4H(a)-TaSe2 | optB88-vdW | electronic density of states near the Fermi level (within about 0.4 eV) 0.660 states/eV per atom
Al2MnWO8 [Cmmm], gallium-for-aluminum substitution, 1 out of 4 | DFT-PBEsol | calculated widest DOS gap near the Fermi level EF 0.446 eV | calculated HOMO-LUMO gap 0.446 eV
Zr3Ti2Ir3 [P6_3/mcm] | r2SCAN+SOC | electronic density of states near the Fermi level (within about 0.4 eV) 0.911 states/eV per atom
MgHg2Se3 [Imm2], (100) surface, 10.8 Å film | WC | E_vac − E_CBM 4.7 eV
Au2GaSn2 [Cmc2_1], (010) face, film thickness 19.4 Å | DFT-HSE06 (remark: doubtful: it includes the strain energy of another functional's geometry) | surface formation energy 0.6 J/m²
Ca3PdGa3Ge2 [P-62m] | DFT-HSE06 | electronic density of states near the Fermi level (within about 0.2 eV) 0.256 states/eV per atom
TiVCoAl [F-43m], (110) face, film thickness 10.5 Å | DFT-PBEsol | work function Φ 4.5 eV
LiGaMn2O6 [R3], neutral lithium vacancy, 40 atoms per supercell | PBEsol+DMFT | largest local d moment surviving at long times in the paramagnet 2.931 μB | largest equal-time local magnetic moment of any d shell 3.141 μB
Sc2C [P-3m1], (11-20) face, film thickness 11.5 Å | MACE-MPA-0 (machine-learned potential) | surface formation energy 1.5 J/m²
CaIrAl6 [P4/mmm] | DFT-r2SCAN | electronic density of states near the Fermi level (within about 0.4 eV) 0.347 states/eV per atom
AgCrTe2 [R-3m], (10-10) face, film thickness 5.7 Å | DFT-r2SCAN | net spin moment 0.8 μB/atom
SrHgO2 [R-3m] | DFT-r2SCAN | volume per atom 20 A^3/atom; vs experiment: SrHgO2 (P3221): volume 20.14 Å³/atom (diffraction)
Sr2PtZn [Amm2] | DFT-PBEsol | electronic density of states near the Fermi level (within about 0.4 eV) 0.543 states/eV per atom
Hf3ZrBi2As2 [P3m1] | HISS | electronic density of states near the Fermi level (within about 0.2 eV) 0.195 states/eV per atom
Zr3AuC [Cmcm], (110) face, film thickness 6.5 Å | DFT-HSE06 | electronic density of states near the Fermi level (within about 0.2 eV) 0.465 states/eV per atom
Ag2VPO6 [C2/m], Hf substituting for V, 1 in 4 | LMBJ | total spin moment per cell 1 μB | maximum local spin moment 0.386 μB
WMoS3Se, neutral Se vacancy in a sheet, 36-atom cell | DFT-HSE06 | calculated widest DOS gap near the Fermi level EF 1.720 eV | calculated HOMO-LUMO gap 1.720 eV
GaAlAsSb [R3m] | DFT-PBEsol | C44 29.85 GPa | isotropic Poisson ratio (VRH) 0.268 | empirically estimated Vickers hardness 4.946 GPa | vL (polycrystal) 4.676 km/s | polycrystalline shear wave velocity 2.633 km/s | Debye temperature from elastic wave velocities 295.2 K
Mg2Zn8Se2TeS7 [Pm] | DFT-PBEsol | ΔEf -0.8 eV atom⁻¹
Al2Co2Ni2CuAg [Cmmm] | optB88-vdW | electronic density of states near the Fermi level (within about 0.4 eV) 0.872 states/eV per atom | spin polarisation in the vicinity of the Fermi level -42.38 % | maximum local spin moment 0.782 μB
ThSi2-type YSi2 [I41/amd], Gd substituting for Y, 1 in 10 | DFT-PBEsol | unit-cell edge length a 3.926 angstrom | c-axis length 14.56 angstrom | mean distance between the dopant and its 12 nearest neighbours 3.062 angstrom | relative variation of the volume per atom 0.076 %
Al3GaSb3As [R3m] | DFT (LDA) | volume per atom 27 A^3/atom
SnGe4Se3Te2 [P1], neutral selenium-on-germanium antisite defect (site 1 of 4), 30-atom simulation cell, with respect to the elemental phases | DFT-HSE06 (remark: doubtful: it includes the strain energy of another functional's geometry) | ΔEf 1.5 eV
TaPtSSe3 [P3m1], chlorine-for-selenium substitution (site 3 of 3), 1 out of 12 | HSE06+D3(BJ) | electronic density of states near the Fermi level (within about 0.4 eV) 0.322 states/eV per atom
r-TiAl2, manganese-for-aluminum substitution (next to 6 Al and 6 Ti), 12.5% Mn doping | DFT-PBEsol | electronic density of states near the Fermi level (within about 0.4 eV) 0.616 states/eV per atom | spin polarisation in the vicinity of the Fermi level -5.80 % | total spin moment per cell 1.826 μB | maximum local spin moment 2.233 μB
MgLaInSiO6 [I-4] | DFT (LDA) | ΔEf -3.0 eV atom⁻¹
ε-InSe, vanadium-for-selenium substitution (site 1 of 2), 1 out of 16 | rVV10 (remark: doubtful: the moment doesn't fit the electron count, so bands are partly filled on this k-mesh) | calculated HOMO-LUMO gap 0.000 eV
Hg7Se3Te4 [Cm], lithium-for-mercury substitution (site 6 of 7), 1 out of 21 | DFT-PBEsol | ΔE_sub -1.1 eV
IrPd3Al4 [R3], platinum-for-iridium substitution, 1 out of 4 | r2SCAN+SOC | electronic density of states near the Fermi level (within about 0.4 eV) 0.343 states/eV per atom
Sc2Ni3Zn [P6_3/mmc], (10-10) face, film thickness 4.3 Å | optB88-vdW | calculated E_gap 0.0 eV
Al6PAs5 [C222] | M06 | calculated widest DOS gap near the Fermi level EF 2.869 eV | calculated HOMO-LUMO gap 2.869 eV
ilmenite-type ZnSnO3 [R-3], (0001) surface, 14.0 Å film | rigid-ion Morse (force field) | surface formation energy 0.9 J/m²